DFT results

TiTa<sub>2</sub>Ge<sub>6</sub>, (001)-oriented film, about 14 Å thick ({0001} on the underlying hexagonal axes), with Mo for the outermost Ta by HSE06 → density of states within about 0.2 eV of the Fermi level 0.480 states/eV per atom
BaMg<sub>5</sub>Pt<sub>2</sub> (Immm), (010) slab, 12.2 Å film by r2SCAN → work function 3.14 eV
PoBiBr (P3m1) by MS2 → mean electron effective mass 0.13 m_e
Ru3Ir2NiAl2 (P4/mmm), (110) surface, 5.8 Å film by HSE06 (remark: doubtful: it includes the strain energy of another functional's geometry) → surface energy 2.86 J/m2
CuMn<sub>4</sub>GaSe<sub>8</sub> (I-4m2), neutral manganese-site vacancy, 28-atom cell, from the pure elements by PET-OMat-S (machine-learned potential) → formation energy 1.59 eV
Y<sub>2</sub>Sc<sub>2</sub>AlN<sub>5</sub> (C2/m), (100) slab, 18.8 Å film by PET-OMAD-S (machine-learned potential) → surface energy 2.70 J/m2
NbP<sub>2</sub> (C2/m), (010) slab, 8.1 Å film by vdW-DF3-opt2 (remark: doubtful: it includes the strain energy of another functional's geometry) → surface energy 2.12 J/m2
MoPd5 (P-62m), (10-10) surface, 8.3 Å film by r2SCAN → surface energy 1.86 J/m2
SrAgIn2Sn (I4mm), neutral Ag interstitial, 25-atom cell, from the pure elements by HSE06 (remark: doubtful: it includes the strain energy of another functional's geometry) → formation energy 1.59 eV
MgHgZn<sub>4</sub>Te<sub>6</sub> (Cm) by DD-r2SCANH → calculated widest gap near the Fermi level 1.935 eV, calculated gap between filled and empty levels 1.935 eV
GaAl<sub>3</sub>As<sub>4</sub> (Cm), neutral arsenic-site vacancy (site 3 of 8), 32-atom cell by HSE06 → calculated gap between filled and empty levels 0.000 eV
Ni<sub>5</sub>GeAs<sub>2</sub> (Immm), (001) slab, 11.2 Å film by HISS → calculated band gap 0.00 eV
NiZrGeAs (P4/nmm), (100) slab, 5.6 Å film by r2SCAN → work function 4.50 eV
MnBiAsO<sub>5</sub> (P-1), aluminum replacing manganese, 1 in 4 by HSE06 → calculated gap between filled and empty levels 0.061 eV, largest spin moment on one atom 4.588 μB
K<sub>2</sub>LiAg<sub>3</sub>V<sub>2</sub>O<sub>8</sub> (P-4) by HSE06 → calculated band gap 3.34 eV
Nb<sub>5</sub>IrRh<sub>4</sub> (P4/mmm) by PBEsol (remark: without LO-TO splitting) → highest zone-center phonon frequency 226 cm-1
NbV<sub>5</sub>Mo<sub>2</sub> (I4/mmm), neutral niobium-site vacancy, 32-atom cell by MVS → density of states within about 0.4 eV of the Fermi level 1.266 states/eV per atom
Zr<sub>2</sub>PdAu<sub>3</sub> (P4mm), neutral zirconium-on-gold antisite (next to 5 Au and 5 Zr), 24-atom cell, from the pure elements by PBEsol → formation energy 2.06 eV
Ca4BiAsO (Cmcm) by EV93 → hole mass (harmonic mean over directions) 0.260 m_e
TlInF<sub>3</sub> (I4/mmm), (100) slab, 6.5 Å film by HSE06 → electron affinity 2.81 eV
ScHf<sub>4</sub>N<sub>4</sub> (I4/m), (001) slab, 9.0 Å film by PBEsol → surface energy 1.72 J/m2
Ca2MgRh4As3 (P-4m2), Bi substituting for As (4-fold site), 1 in 12 by rMS-RPBEl (remark: doubtful: it includes the strain energy of another functional's geometry) → substitution energy 0.13 eV
La<sub>3</sub>Cu (Pnma), cobalt replacing copper, 12.5% Co by r2SCAN+SOC → density of states within about 0.4 eV of the Fermi level 1.176 states/eV per atom
U2PN2 (P-3m1) by HISS → largest spin moment on one atom 1.251 μB; vs measured: ordered moment 1.7 μB (for U, 4 K, neutron diffraction)